antiperovskite SrPt3P: calculated and measured properties

Debye temperature: experiment: 190 K (tetragonal distorted antiperovskite (antipolar), ceramic, calorimetric, specific heat in 9 T field) | calculated: r2SCAN 270 K
Superconducting temperature: experiment: 8.4 K (antiperovskite-based tetragonal); 8.5 K (single crystal, electrical resistivity) | calculated: r2SCAN 11 K; PBEsol with spin–orbit coupling, by McMillan's formula 7 K; r2SCAN, by Allen and Dynes formula 13 K; PBEsol with spin–orbit coupling 7 K; r2SCAN, by McMillan's formula 7.9 K; PBEsol with spin–orbit coupling, by Allen and Dynes formula 7.7 K
Band gap: experiment: 0 eV (a metal, no gap) | calculated: r2SCAN 0.00 eV; r2SCAN+rVV10 0.00 eV